At the vdW-DF2 level, AlCo$_{2}$Ge$_{2}$ (space group P-3m1, trigonal) shows a density of states within about 0.2 eV of the Fermi level of 0.401 states/eV per atom, a shear modulus (Hill average) of 44.53 GPa, a Young's modulus (Hill average) of 116.7 GPa, an elastic constant C11 of 148.3 GPa, an elastic constant C12 of 63.67 GPa and an elastic constant C13 of 74.33 GPa.
According to HSE06 hybrid DFT, Be$_{2}$KBO$_{3}$F$_{2}$ (space group R32, rhombohedral) has a volume of 12.1 Å³/atom. Experiment gives it a volume of 11.78 Å³/atom (diffraction).
According to HSE06 hybrid DFT, SrCaO4 (space group C2) has a calculated band gap of 5.10 eV.
At the r2SCAN meta-GGA level, MgB$_{2}$SeS$_{3}$ (space group Cm, monoclinic) (+1.5% biaxial strain in the (100) plane) shows a volume of 18.7 Å³/atom.
At the PET-OMat-S (machine-learned potential) level, AlGaNP (space group P-4m2, tetragonal) shows a formation energy of -0.51 eV/atom.
According to HSE06 hybrid DFT, ZrTi$_{2}$C (space group C2/m, monoclinic) has a calculated band gap of 0.00 eV.
At the HSE06 hybrid DFT level, NiCu (space group R-3m) shows a density of states within about 0.2 eV of the Fermi level of 0.449 states/eV per atom, a spin polarisation near the Fermi level of -51.33 % and a largest spin moment on one atom of 0.956 μB.
At the DFT (PBEsol) level, GaRbGe (space group P6$_{3}$/mmc, hexagonal) shows a lowest optical phonon at the zone centre (negative if imaginary) of 39.23 cm⁻¹.
According to r2SCAN meta-GGA, CuAl2-type NiTa$_{2}$ (space group I4/mcm, tetragonal) (remark: without LO-TO splitting) has a highest zone-center phonon of 346 cm-1.
At the DFT (PBEsol) level, IrNaCs$_{2}$Cl$_{6}$ (space group Fm-3m, cubic) shows a mean electronic relative permittivity of 3.344, a long-wavelength refractive index (mean over directions) of 1.829 and a birefringence (extraordinary less ordinary index) of 0.000.
According to PET-OMAD-S+D3(BJ) (machine-learned potential), ordered RhAsSe$_{0.25}$S$_{0.75}$ (space group R3, rhombohedral) has a shear modulus (Hill average) of 84.94 GPa, a Young's modulus (Hill average) of 215.9 GPa, a highest zone-centre vibration of the computed cell of 369.5 cm⁻¹, an energy of mixing from RhAsS and RhAsSe in the P213 structure of 8.522 meV/atom, a Poisson's ratio (Hill average) of 0.271 and a longitudinal speed of sound in a polycrystal of 5.907 km/s.
According to HSE06 hybrid DFT, GaInOSe$_{2}$ (space group Cc, monoclinic) has a calculated smallest direct gap of 2.382 eV.
According to r2SCAN meta-GGA, GaMnInF$_{6}$ (space group P312, trigonal) (-3% biaxial strain in the (0001) plane) has a magnetic moment of 0.56 μB/atom.
According to PET-OMAD-S (machine-learned potential), Rh$_{2}$Ge (space group P-62m, hexagonal) has a volume of 14.1 Å³/atom. When Rh2Ge (Pnma) is measured, the volume is 13.73 Å³/atom (diffraction).
According to DFT (PBEsol), Be (space group P63/mmc) has a resistivity times mean free path, ρλ (along c) of 23.42 10⁻¹⁶ Ω m².
According to r2SCAN meta-GGA, Ta3HfC4 (space group Pmmm) (on the lattice of Ta3TiC4) has a density of states within about 0.2 eV of the Fermi level of 0.291 states/eV per atom.
At the DFT (PBEsol) level, triclinic RbCdSbBr3Cl3 (space group P1) (+1.6% strain applied along the [100] axis) shows an energy relative to the unstrained cell of 0.348 meV/atom and a uniaxial stress, positive in tension of 0.201 GPa.
According to r²SCAN+D3(BJ), HfSeTe (space group P3m1, trigonal) (+3% biaxial strain in the (0001) plane, other dimensions held) has an energy relative to the unstrained cell of 17.81 meV/atom and a mean in-plane stress, positive in tension of 3.280 GPa.
At the DFT-LDA level, CuMgP (space group P4/nmm, tetragonal) shows an elastic constant C44 of 60.72 GPa, a Poisson's ratio (Hill average) of 0.304, a longitudinal speed of sound in a polycrystal of 6.118 km/s, a transverse speed of sound in a polycrystal of 3.246 km/s and an elastic Debye temperature of 444.1 K.
At the DFT (PBEsol) level, ordered CdPbSe$_{0.5}$Te$_{1.5}$ (space group R3m, rhombohedral) shows a formation energy of -0.28 eV/atom.
According to r2SCAN meta-GGA, Be4Te3Se (space group Amm2) has a lowest optical phonon at the zone centre (negative if imaginary) of 27.95 cm⁻¹, a mean electronic relative permittivity of 6.297 and a long-wavelength refractive index (mean over directions) of 2.509.
At the DFT (PBEsol) level, Sn$_{2}$TlKBr$_{6}$ (space group R3, rhombohedral) shows a calculated band gap of 1.30 eV.
According to rigid-ion Morse (force field), ilmenite-type ZnSnO3 (space group R-3) has a volume of 11.2 Å³/atom.
According to DFT (PBEsol), GaBNP (space group P3m1) (-4.5% biaxial strain in the (10-10) plane, other dimensions held) has a calculated band gap of 0.54 eV.
At the PET-OMat-S (machine-learned potential) level, SrLi2SiTe4 (space group I222) (remark: without LO-TO splitting) shows a highest zone-center phonon of 346 cm-1.
At the SCAN level, Hf3ZrN (space group Pm-3m) shows a formation energy of -0.79 eV/atom.
At the GAM level, Sn$_{2}$Pd$_{2}$Ba (space group C2/m, monoclinic) shows a density of states within about 0.2 eV of the Fermi level of 0.538 states/eV per atom.
According to vdW-DF2, Bi$_{2}$Cu$_{2}$O$_{2}$SSe (space group P4mm, tetragonal) has a calculated band gap of 0.23 eV. As measured, BiCuOS0.5Se0.5 (alloy, P4/nmm) has a band gap of 0.89 eV (infrared diffuse reflectance).
At the PET-OMat-S (machine-learned potential) level, Ir2Cu2Ni (space group R-3m) (on the lattice of Ir2Cu2Pd) shows a lowest optical phonon at the zone centre (negative if imaginary) of 56.00 cm⁻¹.
At the HSE06+BSE level, Rb2LiGaF6 (space group Fm-3m) shows a binding energy of the lowest direct exciton of 2.060 eV, an energy of the lowest bright exciton of 7.266 eV and a refractive index at 589 nm with excitons of 1.550.
At the DFT (PBEsol) level, W$_{2}$CSi (space group Pmm2, orthorhombic) shows a lowest optical phonon at the zone centre (negative if imaginary) of 106.6 cm⁻¹.
At the DFT-LDA level, PbTe (space group P6$_{3}$/mmc, hexagonal) (-0.8% uniaxial strain along [11-20]) shows an energy relative to the unstrained cell of 0.136 meV/atom and a uniaxial stress, positive in tension of -0.209 GPa.